DFT results

formula; space group; system; method; volume [Å³/atom]; measured
magnesium sulfide Mg3S2; R32, rhombohedral; -; PET-OMat-S (machine-learned potential); 21; -
rock-salt calcium sulfide; Fm-3m, cubic; -0.75% biaxial strain in the (001) plane; DFT (PBEsol); 22; unstrained CaS (Fm-3m): volume = 23.03 Å³/atom (diffraction)
AlBNP; R3m, rhombohedral; -; PBE+D3(BJ); 11; -
tantalum tungsten nitride Ta2WN3; P-6, hexagonal; -; r2SCAN meta-GGA; 11; -
β-silver iodide; P63mc, hexagonal; -; PW91; 36; volume = 34.03 Å³/atom (diffraction)
Heusler LiIrGa2; -; at 6 GPa; DFT (PBEsol); 13; LiIrGa2 (Fm-3m) at ambient pressure: volume = 13.53 Å³/atom (diffraction)
niobium hafnium carbide Nb2Hf2C3; I4/mmm, tetragonal; -; DFT (PBE); 13; -
hafnium tungsten nitride HfWN2; P-6m2, hexagonal; -; DFT-LDA; 11; -
alpha-germanium telluride; -; -2% biaxial strain in the (0001) plane; DFT (PBE); 28; unstrained GeTe (Fm-3m): volume = 26.81 Å³/atom (diffraction)
rutile tin dioxide; -; -0.75% biaxial strain in the (001) plane; AM05; 12; unstrained SnO2 (P42/mnm): volume = 11.92 Å³/atom (diffraction)
2H-SiC; P63mc; -2.25% biaxial strain in the (10-10) plane; PBE+D3(BJ); 10; unstrained SiC (P63mc): volume = 10.34 Å³/atom (diffraction)
A15 V3Au; -; -; PW91; 14; V3Au (Pm-3m): volume = 15.57 Å³/atom (diffraction)
hcp Cd; P63/mmc; -; DFT (PBE); 23; volume = 21.59 Å³/atom (diffraction)
barium calcium nitride Ba2CaN2; I4/mmm, tetragonal; -; DFT (PBEsol); 25; -
FeSi-type ruthenium monosilicide; P213, cubic; -; DFT (PBEsol); 13; -
NaMgAs; P4/nmm; -1% biaxial strain in the (001) plane; PET-OMat-S (machine-learned potential); 23; unstrained NaMgAs (P4/nmm): volume = 23.18 Å³/atom (diffraction)
strontium magnesium oxide Sr3MgO4; Pm-3m, cubic; -; DFT (PBEsol); 16; -
Li; Im-3m; -4.5% biaxial strain in the (001) plane; optB88-vdW; 20; unstrained Li (Im-3m): volume = 21.61 Å³/atom (293 K, diffraction)
Ba-Hg compound BaHg; R-3m, rhombohedral; -; DFT-LDA; 33; -
cadmium zinc sulfide CdZn2S3; P3m1, trigonal; -; r2SCAN+D3(BJ); 21; -
indium gold palladium antimonide InAuPdSb; P3m1, trigonal; -; PW91; 22; -
barium strontium magnesium antimonide BaSrMg4Sb4; C2/m, monoclinic; -; PET-OMAD-S (machine-learned potential); 31; -
B3N2As; I-4m2, tetragonal; +0.8% biaxial strain in the (001) plane; DFT (PBEsol); 8; -
Li-Rh-Al compound LiRhAl2; Fm-3m, cubic; -; rSCAN; 13; volume = 13.35 Å³/atom (diffraction)
hexagonal hafnium diboride; -; at 7.5 GPa; r2SCAN meta-GGA; 10; HfB2 (P6/mmm) at ambient pressure: volume = 9.90 Å³/atom (diffraction)
zinc-blende ZnTe; -; at 3 GPa; PET-MAD-S 1.6 (machine-learned potential); 27; ZnTe (F-43m) at ambient pressure: volume = 28.22 Å³/atom (diffraction)
wurtzite AlN; P63mc; -; PET-OMAD-S (machine-learned potential); 10; volume = 10.43 Å³/atom (diffraction)
antifluorite rubidium sulfide; Fm-3m, cubic; -; r2SCAN meta-GGA; 39; volume = 37.31 Å³/atom (diffraction)
cadmium chloride (CdCl2); R-3m, rhombohedral; at 1.5 GPa; PET-MAD-S 1.6+D3(BJ) (machine-learned potential); 23; CdCl2 (R-3m) at ambient pressure: volume = 24.94 Å³/atom (diffraction)
Li-Cu-Sn compound Li2CuSn; F-43m, cubic; -; PET-OMat-S (machine-learned potential); 16; volume = 15.49 Å³/atom (diffraction)
La-Cu compound LaCu2; P6/mmm, hexagonal; -; DFT-LDA; 19; volume = 20.81 Å³/atom (diffraction)
L12 YPt3; Pm-3m, cubic; -1% biaxial strain in the (001) plane; r2SCAN meta-GGA; 17; unstrained YPt3 (Pm-3m): volume = 16.84 Å³/atom (diffraction)